compound; space group; system; measured; theory; remark; result
TiCoSi; No. 189; ε_[1-100] = +1%, uniaxial; -; PET-OMat-S (machine-learned potential); -; volume per atom 13 Å^3/atom
Pt2S2SeTe; No. 8; ε_[010] = -2%, uniaxial; -; PBE+D3(BJ); -; volume per atom 20 Å^3/atom
CoPdNi; P3m1; -3% biaxial strain in the (11-20) plane; -; PBEsol; -; "length of lattice vector a 2.552 Å; c lattice constant 6.012 Å; ρ_calc 10.66 g/cm^3; mean distance to the closest neighbouring atom 2.412 Å; shortest center-to-vertex distance in the Co coordination polyhedron 2.351 Å; first-shell Co bond distance (max.) 2.668 Å"
Sc2CaHfO6; No. 146; -; -; WC; -; calculated min. direct gap 4.467 eV
4H-germanium; -; +1.5% isotropic strain within the (10-10) plane; -; MACE-MPA-0 (machine-learned potential); -; "strain energy 5.069 meV atom⁻¹; ⟨σ∥⟩ (tension positive) 2.244 GPa"
Pb3Zr2SnO9; No. 99; using the Pb3Ti2SnO9 cell parameters; -; rSCAN; -; calculated min. direct gap 3.198 eV
Na2GeS3; No. 36; -; -; r2SCAN; -; volume per atom 25 Å^3/atom
Au3Bi3In2Sn; No. 156; biaxially strained by +3% in the (0001) plane, cell otherwise fixed; -; PBE; doubtful; strain energy 18.14 meV atom⁻¹
Mn2FeCo; No. 47; -; -; LDA; -; net magnetic moment μ 1.5 Bohr magnetons per atom
MnPd2Ni; Pmm2; +5.4% shear strain between [100] and [010]; -; PBE; -; calculated VBM–CBM gap 0.0 eV
InGa7Se8; No. 156; -; -; optB88-vdW; doubtful: it includes the strain energy of another functional's geometry; formation energy from the elements -0.6 eV atom⁻¹
cubic Mn3Ga; Fm-3m; +1.5% uniaxial strain along [110]; unstrained Mn3Ga (I4/mmm): ordered moment = 2 μB (powder, for Mn, neutron diffraction); r2SCAN; -; "near-Fermi-level density of states (DOS, window half-width ≈ 0.2 eV) 0.478 states/eV per atom; avg. Fermi velocity vF 2.695 10⁵ m/s; maximum site-projected spin moment 3.363 μ_B"
perovskite RbMnF3; Pm-3m; -; -; TPSS; -; maximum site-projected spin moment 4.488 μ_B
IF3 (iodine trifluoride); No. 36; -; -; SCAN; -; calculated min. direct gap 2.176 eV
AlGa2Sb3; No. 44; P = 8 GPa; -; r2SCAN; -; volume per atom 26 Å^3/atom
Be4SeS3; No. 215; -; -; r2SCAN; -; "ρ_calc 2.905 g/cm^3; mean distance to the closest neighbouring atom 2.131 Å; length of lattice vector a 4.942 Å; ⟨d⟩ from the Be site to its 4 NNs 2.140 Å"
LiAsO3; R3m; -; -; SevenNet-l3i5+D3(BJ) (machine-learned potential); "doubtful: it relaxed to a cell whose proportions differ from the given one's by over 8%; without LO-TO splitting"; ω_max(Γ) 760 1/cm
ZrGeSi4N8; No. 82; -; -; GFN1-xTB (tight binding); -; volume per atom 11 Å^3/atom
BaSrHfZrO6; No. 216; -; -; HSE06@PBE; -; calculated VBM–CBM gap 5.3 eV
CdCl2 (cadmium chloride); No. 166; biaxially strained by +4.5% in the (0001) plane, cell otherwise fixed; -; PBE+D3(BJ); -; total (electronic + ionic) dielectric constant 8
InGaN2; No. 156; -; In0.5Ga0.5N (alloy, wurtzite, P63mc): band gap = 1.75 eV (film, 295 K, optical absorption); r2SCAN0; -; calculated min. direct gap 2.167 eV
Pb2TiTaO6; No. 123; -; -; rSCAN; -; near-Fermi-level density of states (DOS, window half-width ≈ 0.2 eV) 0.291 states/eV per atom
zinc-blende SiGe; -; -; -; PBEsol; -; volume per atom 21 Å^3/atom
SnCdSSe; -; isolated sheet, biaxially strained in plane by +1.6%; -; LDA; doubtful; electron affinity (EA) 4.0 eV